{"compound": "Pb₂STe", "space_group": "#12", "system": "(010) surface, 4.4 Å slab", "method": "DFT (PBEsol)", "ionisation energy [eV]": 4.83}
{"compound": "MoWCo₄", "space_group": "#216", "method": "DFT (PBEsol)", "near-Fermi-level density of states (DOS, window half-width ≈ 0.4 eV) [states/eV per atom]": 1.572, "spin polarisation of the electronic states near the Fermi level [%]": -10.90, "maximum site-projected spin moment [μB]": 0.354}
{"compound": "YF₃", "space_group": "#221", "method": "HSE06@PBE", "calculated band-gap energy [eV]": 9.33}
{"compound": "YFe₂Si₂", "space_group": "#139", "system": "point defect Sb_Si, 1 out of 10", "method": "DFT-LDA", "remark": "doubtful: it includes the strain energy of another functional's geometry", "substitutional energy [eV]": 1.44}
{"compound": "Zn₅S₄Se", "space_group": "#160", "method": "Stillinger-Weber (force field)", "volume per atom [A^3/atom]": 20.4}
{"compound": "TiWN₂", "space_group": "#187", "method": "DFT (PBEsol)", "E_form [eV per atom]": -1.22}
{"compound": "PtCu₂", "space_group": "#164", "system": "(112̄0) surface, 6.7 Å slab", "method": "DFT (PBE)", "average nearest-neighbor distance [angstrom]": 2.519, "film thickness measured between the outermost atomic centers [angstrom]": 5.273, "shortest interatomic distance [angstrom]": 2.462}
{"compound": "GeSn₃", "space_group": "#10", "system": "neutral point defect v_Ge, Sn-rich limit, 32-atom supercell", "method": "PET-OMat-S (machine-learned potential)", "ΔE_f [eV]": 1.01}
{"compound": "diamond cubic Si", "space_group": "#227", "system": "(001) surface, slab thickness 14.9 Å, H-passivated", "method": "DFT (PBE)", "CBM depth below vacuum [eV]": 3.81}
{"compound": "B3As2Sb", "space_group": "Imm2", "system": "(100) surface, 3.5 Å film", "method": "revPBE", "ionisation energy [eV]": 5.06}
{"compound": "ZrO₂", "space_group": "#29", "system": "(100) surface, 8.0 Å slab", "expt.": "ZrO2 (phase not stated): mean surface energy = 0.6 J/m²", "method": "MACE-MPA-0 (machine-learned potential)", "remark": "doubtful: the cells may differ in a second way, such as a distortion that only some of them made, so their differences needn't come from the stated change", "surface energy σ [J/m2]": 1.01}
{"compound": "Ga₂NP", "space_group": "#156", "system": "(112̄0) surface, 5.3 Å slab", "method": "vdW-DF-C09", "calculated E_g^dir [eV]": 1.300}
{"compound": "PbSbAsO6", "space_group": "P312", "method": "DFT (PBEsol)", "remark": "doubtful: it includes the strain energy of another functional's geometry", "E_form [eV per atom]": -1.36}
{"compound": "Ga₅Sb₃PAs", "space_group": "#1", "method": "PET-OMat-S+D3(BJ) (machine-learned potential)", "incompressibility [GPa]": 58}
{"compound": "PdNiGe₂", "space_group": "#31", "system": "(100) surface, 7.1 Å slab", "method": "DFT (PBEsol)", "near-Fermi-level density of states (DOS, window half-width ≈ 0.4 eV) [states/eV per atom]": 0.487}
{"compound": "Bi₂Te₃", "system": "two-dimensional crystal", "method": "DFT (PBE)", "CBM depth below vacuum [eV]": 4.50}
{"compound": "Rb2BiSbAl2O7", "space_group": "P3m1", "method": "DFT (PBE)", "CBM effective mass [m_e]": 0.76}
{"compound": "MnB₂", "space_group": "#191", "system": "neutral point defect v_B, B-rich limit, 24-atom supercell", "method": "DFT (PBEsol)", "ΔE_f [eV]": 0.65}
{"compound": "CdHgSSe", "space_group": "#160", "system": "(112̄0) surface, 8.4 Å slab", "method": "DFT-LDA", "CBM depth below vacuum [eV]": 4.85}
{"compound": "Cd₄SeS₂Te", "space_group": "#6", "method": "PW91", "hole effective mass (harmonic mean over directions) [m_e]": 0.500}
{"compound": "Hf3TiSi2C6", "space_group": "P31m", "method": "DFT-LDA", "lattice constant a [angstrom]": 6.082, "c [angstrom]": 4.769}
{"compound": "BaAg₂SnS₄", "space_group": "#23", "system": "(010) surface, 7.1 Å slab", "method": "DFT (PBEsol)", "CBM depth below vacuum [eV]": 4.02}
{"compound": "Ti₂Co₃Al₃", "space_group": "#160", "method": "PET-OMat-S (machine-learned potential)", "volume per atom [A^3/atom]": 14.3}
{"compound": "BaMg₂Zn₂Si₃", "space_group": "#115", "method": "PBE+D3(BJ)", "near-Fermi-level density of states (DOS, window half-width ≈ 0.4 eV) [states/eV per atom]": 0.176}
{"compound": "SnSb2Te4", "space_group": "R-3m", "system": "sheet, 2 layers", "method": "r2SCAN+rVV10", "CBM depth below vacuum [eV]": 4.38}
{"compound": "Pd₄Si₃Ge", "space_group": "#6", "method": "MS2", "near-Fermi-level density of states (DOS, window half-width ≈ 0.4 eV) [states/eV per atom]": 0.258}
{"compound": "Re3Te2Se2Br", "space_group": "P-1", "method": "PET-OMat-S+D3(BJ) (machine-learned potential)", "remark": "without LO-TO splitting", "maximum zone-center phonon frequency (no LO-TO splitting) [cm^-1]": 273}
{"compound": "AuAg₁₂In₃", "space_group": "#47", "system": "point defect Cd_Ag (site 5 of 5), x_Cd = 4.17%", "method": "WC", "near-Fermi-level density of states (DOS, window half-width ≈ 0.4 eV) [states/eV per atom]": 0.291}
{"compound": "m-GaTe", "system": "two-dimensional crystal, number of layers: 1", "method": "PBE+D3(BJ)", "hole effective mass (harmonic mean over directions) [m_e]": 0.334}
{"compound": "CrCS", "space_group": "Pmn21", "system": "neutral Cr vacancy, 24-atom cell, from the pure elements", "method": "DFT (PBEsol)", "ΔE_f [eV]": 2.43}
{"compound": "AgCuCl₂", "space_group": "#156", "system": "(112̄0) surface, 7.9 Å slab", "method": "hybrid DFT (HSE06)", "calculated E_g^dir [eV]": 2.909}
{"compound": "Ba₂ScTaO₆", "space_group": "#38", "system": "point defect Cl_O (next to 2 Ta), 1 out of 18", "expt.": "undoped Ba2ScTaO6 (Fm-3m): band gap = 4.66 eV (powder, diffuse reflectance)", "method": "HSEsol", "calculated largest gap near E_F [eV]": 2.549, "calculated gap between the highest occupied and lowest unoccupied levels [eV]": 0.000}